Relaxed structures from a DFT study of Zn on Mg's site in MgF2 (P42/mnm)

They can include metastable forms and reference structures, such as a clean host or a free molecule. Learned potentials proposed many of the starting structures, and made any amorphous part.

A periodic cell (F52Mg25Zn, charge -2), relaxed in r2SCAN with forces of up to 0.13 eV/Å left:
78
Lattice="9.2388 0 -3.0447 0 4.6194 -9.1341 4.6194 9.2388 0" pbc="T T T"
Mg 6.927 6.936 -10.662
F 10.151 8.307 -10.67
F 8.399 10.139 -10.68
Mg 11.55 11.628 -10.674
F 8.264 5.613 -10.466
F 9.964 12.802 -10.4
Mg 9.27 9.224 -9.162
F 6.166 10.514 -9.158
Mg 4.521 4.668 -9.096
Mg 9.243 4.671 -9.136
F 1.518 6.012 -9.147
F 5.948 6.055 -9.121
F 10.607 6.124 -9.067
F 3.25 7.85 -9.141
F 7.808 7.891 -9.118
Mg 4.609 9.286 -9.141
F 10.688 10.599 -9.133
F 7.793 12.469 -9.092
F 12.467 12.474 -9.1
Zn 4.541 12.954 -9.12
F 8.356 10.173 -7.674
F 5.534 3.739 -7.614
F 8.329 5.558 -7.576
Mg 2.273 6.886 -7.625
Mg 6.901 6.929 -7.635
Mg 11.563 6.957 -7.603
F 5.497 8.326 -7.622
F 10.149 8.357 -7.624
F 3.695 10.144 -7.59
F 12.954 10.16 -7.639
Mg 6.946 11.539 -7.598
Mg 11.545 11.557 -7.621
F 3.72 5.541 -7.529
F 1.288 3.826 -7.193
F 7.749 7.899 -6.158
F 7.819 3.268 -6.122
Mg 4.661 4.6 -6.067
Mg 9.274 4.609 -6.103
F 6.037 6.017 -6.084
F 10.698 5.979 -6.107
F 3.22 7.845 -6.101
Mg 4.617 9.238 -6.095
Mg 9.166 9.299 -6.141
F 6.079 10.584 -6.082
F 10.586 10.686 -6.114
F 3.41 3.087 -6.029
F 9.967 8.179 -4.864
F 12.906 10.215 -4.756
Mg 2.36 2.309 -4.567
Mg 6.96 2.308 -4.577
F 5.581 3.739 -4.551
F 10.161 3.681 -4.59
F 3.727 5.527 -4.576
F 8.365 5.521 -4.603
Mg 6.973 6.953 -4.578
Mg 11.536 6.996 -4.567
F 5.535 8.318 -4.611
F 0.941 3.72 -4.547
F 8.352 10.102 -4.522
F 1.401 1.465 -3.108
F 5.978 1.489 -3.062
Mg 9.275 4.59 -3.074
F 10.71 5.92 -3.059
F 6.091 5.975 -3.075
F 8.034 7.72 -3.107
F 3.239 7.847 -3.075
F 11.376 8.282 -3.063
Mg 9.47 9.089 -3.059
F 3.25 3.23 -3.041
F 7.836 3.252 -3.047
Mg 4.644 4.627 -3.042
Mg 4.645 9.278 -3.044
F 5.868 8.377 -1.911
F 3.768 0.892 -1.588
F 3.707 5.538 -1.558
Mg 2.321 2.244 -1.529
F 5.53 3.725 -1.519
Mg 7.027 6.923 -1.549

A periodic cell (F128Mg63Zn, charge -2), relaxed in r2SCAN:
192
Lattice="-9.2388 -9.2388 0 9.2388 -9.2388 0 0 -9.2388 12.1788" pbc="T T T"
F -1.406 -15.22 0.003
Mg -4.574 -13.893 0.002
Mg 0.033 -13.88 0.001
F -3.183 -12.475 0.002
F 1.428 -12.456 0.001
F -5.925 -10.694 -0.001
F -1.368 -10.651 0.001
F 3.261 -10.659 0.002
Mg 4.839 -9.396 -0.001
Mg -4.612 -9.236 0.002
Mg 0.023 -9.249 0.002
F -3.187 -7.852 0.001
F -7.759 -7.843 0.002
F 1.406 -7.846 0.002
F 5.951 -7.745 0.002
F -5.989 -6.025 0.003
F -1.369 -6.037 0.001
F 3.24 -6.022 0.001
Mg -4.603 -4.649 0.003
Mg 0.015 -4.584 0.002
F 1.571 -3.358 0.001
F -3.163 -3.334 0
Zn -0.09 -0.924 0.014
Mg -2.29 -16.185 1.523
Mg 2.277 -16.233 1.51
F -3.678 -14.764 1.549
F 0.932 -14.757 1.534
F -5.462 -12.981 1.534
F 3.733 -12.954 1.532
F -0.88 -12.942 1.525
Mg -6.845 -11.579 1.537
Mg -2.285 -11.562 1.524
Mg 2.353 -11.541 1.532
Mg 6.925 -11.482 1.503
F 0.927 -10.159 1.521
F -3.655 -10.147 1.513
F 3.728 -8.354 1.506
F -5.482 -8.34 1.549
F -0.886 -8.343 1.529
Mg 2.349 -6.953 1.513
Mg -2.282 -6.936 1.525
F -3.697 -5.571 1.531
F 0.919 -5.565 1.529
F -0.926 -3.755 1.551
F -0.962 -17.505 1.718
F 5.306 -10.336 1.789
F -7.944 -10.086 1.917
Mg 0.021 -18.456 3.03
F 3.241 -15.263 3.038
Mg 0.017 -13.872 3.046
Mg 4.644 -13.873 3.035
F 1.414 -12.472 3.048
F -1.376 -10.645 3.046
Mg -4.583 -9.261 3.043
Mg 0.011 -4.625 3.04
F -3.284 -17.047 3.08
F 1.384 -16.998 3.112
F -1.426 -15.204 3.081
Mg -4.591 -13.87 3.067
F -7.776 -12.529 3.056
F -3.192 -12.461 3.062
F 6.068 -12.521 3.067
F -5.819 -10.773 3.111
F 3.123 -10.598 3.115
F 7.85 -10.647 3.08
Mg 0.028 -9.253 3.05
Mg 4.551 -9.209 3.1
F -3.186 -7.857 3.051
F 1.428 -7.858 3.052
F -1.377 -6.043 3.06
F 3.241 -6.036 3.054
Mg -6.915 -11.553 4.549
F 0.934 -19.391 4.615
F -0.912 -17.571 4.605
F 3.723 -17.58 4.553
Mg -2.302 -16.183 4.56
Mg 2.332 -16.153 4.567
F -3.694 -14.77 4.597
F 5.539 -14.792 4.569
F 0.933 -14.743 4.589
F -5.521 -12.986 4.597
F 3.725 -12.955 4.56
F 8.347 -12.959 4.576
F -0.884 -12.936 4.575
Mg 2.301 -11.572 4.591
Mg -2.285 -11.55 4.576
Mg 6.934 -11.549 4.554
F 0.898 -10.17 4.586
F 5.517 -10.153 4.604
F -3.651 -10.13 4.58
F -0.889 -8.335 4.566
F 3.692 -8.319 4.628
Mg -2.293 -6.942 4.573
Mg 2.312 -6.92 4.575
F 0.91 -5.547 4.571
F -1.387 -19.889 6.088
Mg -4.607 -18.49 6.113
Mg 0.009 -18.479 6.084
F -3.214 -17.079 6.099
F 1.404 -17.064 6.093
F -6.004 -15.259 6.096
F -1.395 -15.259 6.092
F 3.232 -15.253 6.086
Mg -4.603 -13.863 6.107
Mg 0.003 -13.859 6.096
Mg 4.639 -13.863 6.076
F -7.825 -12.479 6.074
F -3.205 -12.465 6.091
F 1.416 -12.477 6.109
F 6.041 -12.47 6.09
F -6.005 -10.657 6.082
F 3.238 -10.659 6.1
F -1.39 -10.646 6.095
Mg -4.613 -9.247 6.068
Mg 0.012 -9.243 6.099
F -3.215 -7.84 6.084
F 1.407 -7.83 6.088
F -1.39 -6.026 6.091
Mg 0.007 -4.627 6.086
F -0.881 -22.18 7.607
Mg -2.281 -20.793 7.606
Mg 2.297 -20.81 7.59
F -3.649 -19.375 7.603
F 0.895 -19.408 7.596
F -5.512 -17.583 7.626
F -0.89 -17.571 7.618
F 3.689 -17.552 7.551
Mg -6.905 -16.161 7.615
Mg -2.293 -16.178 7.61
Mg 2.308 -16.154 7.607
Mg 6.939 -16.185 7.623
F -8.304 -14.751 7.595
F -3.703 -14.792 7.614
F 0.904 -14.784 7.611
F 5.547 -14.773 7.586
F -5.518 -12.955 7.624
F -0.895 -12.952 7.606
F 3.726 -12.982 7.589
Mg 2.327 -11.554 7.632
Mg -2.311 -11.545 7.626
F 0.936 -10.153 7.57
F -3.727 -10.149 7.575
F -0.908 -8.333 7.58
Mg 0.02 -23.114 9.137
F -3.189 -21.702 9.12
F 1.415 -21.712 9.134
F -1.376 -19.883 9.136
F 3.116 -19.833 9.065
Mg -4.58 -18.5 9.137
Mg 0.028 -18.491 9.133
Mg 4.546 -18.444 9.079
F -3.184 -17.097 9.132
F 1.428 -17.095 9.13
F -7.845 -17.013 9.074
F 5.956 -17.05 9.103
F -5.999 -15.267 9.145
F -1.382 -15.275 9.124
F 3.24 -15.275 9.128
F 7.818 -15.21 9.102
Mg -4.599 -13.877 9.147
Mg 0.009 -13.86 9.142
Mg 4.652 -13.874 9.118
F -3.174 -12.524 9.11
F 1.468 -12.535 9.122
F 3.409 -10.765 9.077
F -1.395 -10.646 9.103
Mg 0.02 -9.22 9.154
F 1.263 -10.113 10.281
F 5.294 -19.58 10.383
F 8.28 -17.509 10.469
F 0.934 -23.998 10.648
Mg 2.353 -20.779 10.65
F -5.48 -17.581 10.633
F 5.564 -14.764 10.636
F -0.924 -12.983 10.633
F 3.781 -12.982 10.648
Mg 2.395 -11.585 10.644
F -0.879 -22.182 10.657
F 3.734 -22.193 10.651
Mg -2.285 -20.802 10.658
F -3.657 -19.389 10.666
F 0.926 -19.397 10.662
F -0.886 -17.58 10.654
F 3.728 -17.59 10.676
Mg -6.958 -16.233 10.675
Mg -2.282 -16.174 10.658
Mg 2.346 -16.19 10.669
Mg 6.952 -16.188 10.661
F -3.699 -14.81 10.652
F 0.915 -14.803 10.652
Mg -2.329 -11.488 10.669
F 6.738 -19.432 12.168

A periodic cell (F52Mg25Zn, charge -2), relaxed in HSE06 with forces of up to 0.16 eV/Å left:
78
Lattice="9.2388 0 -3.0447 0 4.6194 -9.1341 4.6194 9.2388 0" pbc="T T T"
Mg 6.93 6.931 -10.665
F 10.148 8.311 -10.665
F 8.398 10.137 -10.683
Mg 11.54 11.631 -10.677
F 8.267 5.613 -10.468
F 9.952 12.8 -10.384
Mg 9.265 9.228 -9.159
F 6.154 10.528 -9.156
Mg 4.519 4.672 -9.089
Mg 9.242 4.673 -9.139
F 1.517 6.02 -9.146
F 5.948 6.059 -9.12
F 10.613 6.121 -9.069
F 3.251 7.852 -9.141
F 7.803 7.894 -9.122
Mg 4.606 9.289 -9.143
F 10.689 10.598 -9.134
F 7.786 12.475 -9.09
F 12.467 12.469 -9.104
Zn 4.538 12.952 -9.124
F 8.355 10.177 -7.671
F 5.536 3.739 -7.608
F 8.332 5.556 -7.575
Mg 2.271 6.889 -7.628
Mg 6.903 6.929 -7.637
Mg 11.563 6.956 -7.601
F 5.496 8.328 -7.626
F 10.148 8.356 -7.629
F 3.698 10.152 -7.59
F 12.96 10.157 -7.641
Mg 6.948 11.543 -7.594
Mg 11.546 11.554 -7.623
F 3.718 5.545 -7.527
F 1.268 3.811 -7.201
F 7.747 7.897 -6.161
F 7.815 3.267 -6.121
Mg 4.658 4.601 -6.067
Mg 9.274 4.608 -6.102
F 6.039 6.017 -6.083
F 10.699 5.976 -6.107
F 3.219 7.844 -6.1
Mg 4.619 9.237 -6.099
Mg 9.168 9.299 -6.144
F 6.08 10.585 -6.082
F 10.592 10.685 -6.114
F 3.405 3.092 -6.027
F 9.965 8.175 -4.873
F 12.91 10.216 -4.755
Mg 2.363 2.309 -4.566
Mg 6.962 2.302 -4.573
F 5.585 3.74 -4.554
F 10.162 3.68 -4.591
F 3.733 5.528 -4.574
F 8.363 5.517 -4.602
Mg 6.974 6.958 -4.578
Mg 11.533 6.996 -4.567
F 5.53 8.319 -4.612
F 0.938 3.719 -4.546
F 8.359 10.102 -4.521
F 1.403 1.469 -3.108
F 5.976 1.491 -3.061
Mg 9.278 4.587 -3.075
F 10.715 5.912 -3.06
F 6.093 5.976 -3.075
F 8.037 7.715 -3.108
F 3.242 7.845 -3.074
F 11.381 8.283 -3.066
Mg 9.476 9.084 -3.057
F 3.25 3.228 -3.038
F 7.84 3.252 -3.048
Mg 4.645 4.624 -3.043
Mg 4.649 9.279 -3.039
F 5.864 8.371 -1.907
F 3.771 0.889 -1.587
F 3.711 5.539 -1.562
Mg 2.324 2.24 -1.526
F 5.533 3.727 -1.518
Mg 7.029 6.926 -1.548

A periodic cell (F52Mg25Zn, charge -2), relaxed in DD-RSH-CAM with forces of up to 0.15 eV/Å left:
78
Lattice="9.2388 0 -3.0447 0 4.6194 -9.1341 4.6194 9.2388 0" pbc="T T T"
F 10.146 8.319 -10.652
F 8.398 10.13 -10.686
Mg 11.502 11.611 -10.66
Mg 6.929 6.934 -10.646
F 8.252 5.634 -10.382
F 9.943 12.816 -10.369
Mg 9.254 9.232 -9.158
F 6.157 10.558 -9.153
Mg 4.523 4.671 -9.082
Mg 9.248 4.663 -9.11
F 1.574 6.084 -9.141
F 5.948 6.071 -9.102
F 10.651 6.104 -9.083
F 3.278 7.882 -9.139
F 7.795 7.9 -9.112
Mg 4.625 9.302 -9.146
F 10.667 10.612 -9.118
F 7.777 12.472 -9.089
F 12.439 12.46 -9.098
Zn 4.514 13.03 -9.14
F 8.355 10.169 -7.66
F 12.973 10.155 -7.66
F 5.515 3.737 -7.595
F 8.343 5.552 -7.564
Mg 2.305 6.92 -7.624
Mg 6.906 6.932 -7.635
F 5.509 8.348 -7.623
F 10.134 8.354 -7.647
F 3.702 10.135 -7.587
Mg 6.959 11.547 -7.581
Mg 11.546 11.555 -7.617
F 3.726 5.534 -7.527
F 1.221 3.755 -7.178
F 7.752 7.875 -6.158
Mg 9.174 9.288 -6.153
F 7.806 3.27 -6.126
Mg 4.66 4.605 -6.06
Mg 9.266 4.606 -6.095
F 6.045 6.023 -6.086
F 10.685 5.988 -6.121
F 3.229 7.84 -6.092
Mg 4.626 9.241 -6.107
F 6.097 10.588 -6.075
F 10.589 10.69 -6.129
F 3.377 3.118 -6.017
F 9.962 8.19 -4.891
F 12.897 10.235 -4.84
Mg 2.368 2.305 -4.561
Mg 6.957 2.302 -4.591
F 5.572 3.737 -4.552
F 10.16 3.691 -4.594
F 3.745 5.523 -4.57
F 8.371 5.504 -4.593
Mg 6.975 6.947 -4.583
Mg 2.323 6.952 -4.565
Mg 11.5 6.98 -4.58
F 5.54 8.327 -4.632
F 0.932 3.721 -4.522
F 8.379 10.107 -4.541
F 1.443 1.461 -3.095
F 6.023 1.468 -3.058
Mg 9.273 4.566 -3.07
F 10.699 5.89 -3.06
F 6.106 5.977 -3.083
F 8.03 7.715 -3.117
F 3.219 7.832 -3.087
F 11.292 8.203 -3.058
Mg 9.478 9.081 -3.061
Mg 4.655 9.274 -3.072
F 3.262 3.218 -3.046
F 7.839 3.226 -3.05
Mg 4.651 4.625 -3.044
F 5.848 8.34 -1.948
F 3.785 0.891 -1.575
F 3.711 5.516 -1.57
Mg 7.031 6.928 -1.561
Mg 2.357 2.268 -1.521
F 5.54 3.74 -1.527
